Simulation summary

Compound & Symmetry & Case & measured & Theory & Volume [Å³ per atom] \\
\hline
indium(I) bromide & Cmcm & - & volume 32.67 Å³/atom (diffraction) & HSEsol & 31.0 \\
B2 ScRh & Pm-3m & - & volume 16.45 Å³/atom (diffraction) & r2SCAN & 16.6 \\
Mn3Li3Rb2O8 & F222 & - & - & r2SCAN+U & 19.1 \\
MnNiAs & P63/mmc & - & - & r2SCAN & 14.4 \\
GaAuTe2 & Ibam & - & - & r2SCAN & 30.5 \\
Cr2BrCl5 & Cm & - & - & r2SCAN+rVV10 & 22.9 \\
TiV2Co3Sb3 & Imm2 & - & - & PBE & 16.7 \\
Zn(OH)Cl & P21 & - & - & r2SCAN & 15.7 \\
ScMgSe2 & P-3m1 & - & - & r2SCAN & 20.6 \\
LiZnVF7 & P-1 & - & - & r2SCAN+U & 11.1 \\
Ta2NbS2 & Aem2 & - & - & r2SCAN+rVV10 & 18.3 \\
NdSmLu2O6 & P21/m & - & - & PBE & 14.4 \\
CrInBr3 & P21/c & - & - & r2SCAN+rVV10 & 28.1 \\
CsLi3Cd2Se4 & Imm2 & - & - & r2SCAN & 25.9 \\
NiBrCl & R3m & - & - & PBE & 25.3 \\
Ir3Os3Th2Si4 & P6/mmm & spin-paired calculation & - & r2SCAN & 16.6 \\
calcite lutetium borate & - & - & volume 11.31 Å³/atom (diffraction) & r2SCAN+U & 11.3 \\
MnNaSe2 & P3m1 & - & - & r2SCAN & 25.0 \\
Ba2P2PoS5 & P1 & - & - & r2SCAN+rVV10 & 28.1 \\
FeLi2O3 & Fddd & - & - & HSE06 & 8.5 \\
InAuTe2 & Pna21 & - & - & r2SCAN+rVV10 & 32.7 \\
Ni2Co15Ca2 & R-3m & - & - & PBE & 12.8 \\
SnKAs & P63mc & - & volume 31.21 Å³/atom (diffraction) & optB86b-vdW & 31.6 \\
Rb3Ba & R-3m & - & - & r2SCAN & 85.2 \\